monoclinic InSbTeSSe [#6] was studied in r²SCAN+D3(BJ), where its cell volume per atom equals 30.8 Å³/atom.

Within HSE12, tetragonal LaRh2PdB [#123] is found to have a cell volume per atom of 15.5 Å³/atom.

When BaCu3O4 (Cmmm) is measured, the volume is 14.80 Å³/atom (diffraction). BaCu3O4 [Cmmm] was studied in DFT (PBEsol), where its cell volume per atom equals 14.7 Å³/atom.

cubic Sc3SiC [#221] was studied in DFT (PBEsol), where its cell volume per atom equals 16.8 Å³/atom.

tetragonal Rb2TiCl4Br2 [#139] (+1.6% biaxial strain in the (001) plane) was studied in hybrid DFT (HSE06), where its cell volume per atom equals 31.5 Å³/atom.

Within EAM (force field), PtAu [Pmmn] is found to have a cell volume per atom of 17.1 Å³/atom.

In the lab, LaAlO3 (Pm-3m) shows a volume of 11.11 Å³/atom (diffraction). Within DFT (PBEsol), orthorhombic lanthanum aluminum oxide [#74] is found to have a cell volume per atom of 10.8 Å³/atom.

trigonal lithium hexafluorostannate [#162] was studied in revTPSS, where its cell volume per atom equals 10.8 Å³/atom.

monoclinic NaMgCuSe2 [#13] was studied in MACE-MPA-0 (machine-learned potential), where its cell volume per atom equals 24.7 Å³/atom.

Within DFT (r2SCAN), tetragonal HfTa3Cr8 [#115] is found to have a cell volume per atom of 13.9 Å³/atom.

Within DFT (PBEsol), Ba2PtSe [R-3m] is found to have a cell volume per atom of 33.4 Å³/atom.

K4Be4AsP3 [Imm2] was studied in DFT-LDA, where its cell volume per atom equals 20.1 Å³/atom.